Compound, Space group, Theory, Result, measured
AgGaS₃Zn, Cm, Boltzmann equation in r2SCAN, "Wigner coherence term as a fraction of the total lattice thermal conductivity at 300 K (r2SCAN, Boltzmann transport) 2.78 %; lattice thermal conductivity anisotropy ratio κ_max/κ_min at 300 K (BTE, r2SCAN) 1.43; r2SCAN BTE phonon thermal conductivity κph in the direction of poorest heat conduction at 300 K 2.60 W/(m K); mean fractional phonon linewidth at T = 300 K from r²SCAN Boltzmann transport calculations 2.76 %; Tr(κL)/3 at 300 K from DFT (r2SCAN) and the Boltzmann transport equation 3.15 W/(m K)", -
In2S3, R-3c, Boltzmann equation in r2SCAN, "Wigner coherence term as a fraction of the total lattice thermal conductivity at 300 K (r2SCAN, Boltzmann transport) 6.00 %; lattice thermal conductivity anisotropy ratio κ_max/κ_min at 300 K (BTE, r2SCAN) 1.25; r2SCAN BTE phonon thermal conductivity κph in the direction of poorest heat conduction at 300 K 3.51 W/(m K); mean fractional phonon linewidth at T = 300 K from r²SCAN Boltzmann transport calculations 3.00 %; Tr(κL)/3 at 300 K from DFT (r2SCAN) and the Boltzmann transport equation 3.81 W/(m K); average lattice thermal conductivity at 300 K for a grain size of 20 nm (r2SCAN) 1.58 W/(m K)", -
BaGeS₃, P2₁/c, Boltzmann equation in r2SCAN, "Wigner coherence term as a fraction of the total lattice thermal conductivity at 300 K (r2SCAN, Boltzmann transport) 21.52 %; r2SCAN anisotropy ratio (max/min) of the lattice thermal conductivity κL at 300 K 2.22; r2SCAN phonon thermal conductivity κph in the direction of poorest heat conduction at 300 K 0.51 W/(m K); mode-averaged phonon linewidth normalized by frequency at 300 K with the r2SCAN meta-GGA 3.7 %; Tr(κL)/3 at 300 K from DFT (r2SCAN) and the Boltzmann transport equation 0.80 W/(m K)", -
MgNa₂O₄Si, Pc, Boltzmann equation in r2SCAN, "Wigner coherence term as a fraction of the total lattice thermal conductivity at 300 K (r2SCAN, Boltzmann transport) 8.29 %; r2SCAN anisotropy ratio (max/min) of the lattice thermal conductivity κL at 300 K 1.48; r2SCAN phonon thermal conductivity κph in the direction of poorest heat conduction at 300 K 5.01 W/(m K); mode-averaged phonon linewidth normalized by frequency at 300 K with the r2SCAN meta-GGA 2.2 %; Tr(κL)/3 at 300 K from DFT (r2SCAN) and the Boltzmann transport equation 6.06 W/(m K)", -
BaMg5Sb4, P-3m1, Boltzmann equation in r2SCAN+rVV10, "Wigner coherence term as a fraction of the total lattice thermal conductivity at 300 K (r2SCAN, Boltzmann transport) 13.59 %; κL,max/κL,min (r2SCAN+vdW, 300 K) 1.12; smallest principal value of the lattice thermal conductivity tensor at 300 K from r²SCAN with van der Waals interactions 1.23 W/(m K); mean fractional phonon linewidth ⟨Γ/ω⟩ at T = 300 K from vdW-corrected r²SCAN 4.8 %; Tr(κL)/3 at 300 K from DFT (r2SCAN) and the Boltzmann transport equation 1.28 W/(m K)", -
S₂Si, Fd-3m, Boltzmann equation in r2SCAN, "Wigner coherence term as a fraction of the total lattice thermal conductivity at 300 K (r2SCAN, Boltzmann transport) 3.24 %; lattice thermal conductivity anisotropy ratio κ_max/κ_min at 300 K (BTE, r2SCAN) 1.00; r2SCAN BTE phonon thermal conductivity κph in the direction of poorest heat conduction at 300 K 12.39 W/(m K); mean fractional phonon linewidth at T = 300 K from r²SCAN Boltzmann transport calculations 1.06 %; avg. lattice thermal conductivity (LTC) at 300 K with the r2SCAN meta-GGA 12.39 W/(m K)", -
HfSiO4, I41/amd, Boltzmann equation in r2SCAN, "Wigner coherence term as a fraction of the total lattice thermal conductivity at 300 K (r2SCAN, Boltzmann transport) 2.00 %; lattice thermal conductivity anisotropy ratio κ_max/κ_min at 300 K (BTE, r2SCAN) 1.15; r2SCAN BTE phonon thermal conductivity κph in the direction of poorest heat conduction at 300 K 19.33 W/(m K); mean fractional phonon linewidth at T = 300 K from r²SCAN Boltzmann transport calculations 1.00 %; avg. lattice thermal conductivity (LTC) at 300 K with the r2SCAN meta-GGA 20.29 W/(m K)", "thermal conductivity 11 W/(m K) (polycrystal, 295 K)"
α-GaO(OH), Pnma, Boltzmann equation in r2SCAN, "Wigner coherence term as a fraction of the total lattice thermal conductivity at 300 K (r2SCAN, Boltzmann transport) 3.00 %; lattice thermal conductivity anisotropy ratio κ_max/κ_min at 300 K (BTE, r2SCAN) 2.02; r2SCAN BTE phonon thermal conductivity κph in the direction of poorest heat conduction at 300 K 8.69 W/(m K); mean fractional phonon linewidth at T = 300 K from r²SCAN Boltzmann transport calculations 1.80 %; avg. lattice thermal conductivity (LTC) at 300 K with the r2SCAN meta-GGA 12.0 W/(m K)", -